Calculated properties

Compound & Symmetry & Case & experimental value & Method & Remark & Result \\
\hline
BiGaO3 & C2/m & +0.8% uniaxial strain along [001] & - & PBE & - & atomic volume 13.9 Å³/atom \\
hexagonal TaWCu$_6$ & P-6m2 & - & - & optB88-vdW & - & DOS within ~0.2 eV of E$_F$ 0.767 states/eV per atom \\
cubic La$_2$FeTiS$_6$ & Fm-3m & - & - & PBEsol & - & formation energy -1.45 eV per atom \\
monoclinic ordered Ge$_{0.25}$Si$_{0.75}$ & Cm & +0.75% uniaxial strain along [100] & - & LDA & - & directionally averaged hole effective mass (harmonic mean) 0.173 m0 \\
cubic Mn (manganese) & Im-3m & - & Mn (I-43m): volume 12.21 Å³/atom (298 K, diffraction) & PBE & not the ground state & atomic volume 11.0 Å³/atom \\
ScYAl2O6 & P-3m1 & - & - & PBEsol & - & atomic volume 11.0 Å³/atom \\
monoclinic In$_2$AlN$_3$ & C2/m & - & - & PBE & - & electron effective mass m* 0.13 m0 \\
orthorhombic ordered Hg$_{0.25}$Zn$_{0.75}$Se$_{0.5}$Te$_{0.5}$ & Pmm2 & +1% uniaxial strain along [100] & - & PET-MAD-S 1.6+D3(BJ) (machine-learned potential) & without LO-TO splitting & top zone-centre optical mode 214 1/cm \\
hexagonal EuPrPt$_8$C$_2$ & P6/mmm & - & - & PBE+U & - & atomic volume 16.8 Å³/atom \\
rhombohedral ordered Zr$_{0.4}$Ti$_{0.6}$N & R-3m & +1% biaxial strain in the (0001) plane & - & PBE & - & atomic volume 10.8 Å³/atom \\
tetragonal CsPbBr$_2$I & P4/mmm & P4/mmm order & - & PET-OMat-S (machine-learned potential) & - & atomic volume 46.3 Å³/atom \\
Sn2GeSiO8 & Cmmm & +1.2% uniaxial strain along [001] & - & rigid-ion Morse (force field) & - & strain energy 1.548 meV atom⁻¹; tension-positive uniaxial stress 3.975 GPa \\
CsCoCl3 & P63/mmc & spins alternating (0001) planes & - & r2SCAN+rVV10 & doubtful: it includes the strain energy of another functional's geometry & ΔE vs. the FM-initialized calculation 337.4 meV per Co atom \\
W3MoSe4Te4 & P3m1 & -3% biaxial strain in the (0001) plane, other dimensions held & - & rev-vdW-DF2 & - & strain energy 27.45 meV atom⁻¹; mean in-plane stress (negative in compression) -6.566 GPa \\
BiAsSe$_2$Te & - & freestanding sheet & - & HSE06@PBE & - & electron affinity χ 4.78 eV \\
AlB2-type vanadium diboride & - & -1.6% uniaxial strain along [1-100] & - & PET-OMat-S (machine-learned potential) & - & lowest optical phonon frequency at Γ (imaginary shown as negative) 451.1 1/cm \\
Zr2IrRuNi2Si4 & C222 & - & - & PBE & - & atomic volume 14.7 Å³/atom \\
orthorhombic IrNiGeSi & Pmn2$_1$ & - & - & PBE & - & atomic volume 14.3 Å³/atom \\
rock salt aluminum arsenide & Fm-3m & - & - & GFN1-xTB (tight binding) & - & E − E$_{WZ}$ -84.44 meV atom⁻¹ \\
tetragonal CuGeO$_2$ & P4/nmm & on the lattice of SnGeO2 & - & LDA & doubtful & DOS within ~0.2 eV of E$_F$ 0.256 states/eV per atom \\
paraelectric lithium niobate & R-3c & - & LiNbO3 (R-3): highest zone-centre phonon 738 cm⁻¹ (powder, Raman scattering) & SevenNet-0 (machine-learned potential) & without LO-TO splitting & top zone-centre optical mode 830 1/cm \\
cubic NbSi$_2$ (niobium disilicide) & Fm-3m & - & - & r2SCAN+rVV10 & doubtful & DOS within ~0.2 eV of E$_F$ 0.686 states/eV per atom \\
orthorhombic ordered SrZr$_{0.5}$Ti$_{0.5}$O$_3$ & Pmm2 & - & - & r²SCAN & - & electron effective mass m* 1.94 m0 \\
trigonal ordered ZnS$_{0.5}$Se$_{0.5}$ & P3m1 & -0.75% uniaxial strain along [0001] & - & HSE06@PBE & - & calculated E$_{gap}$ 2.67 eV \\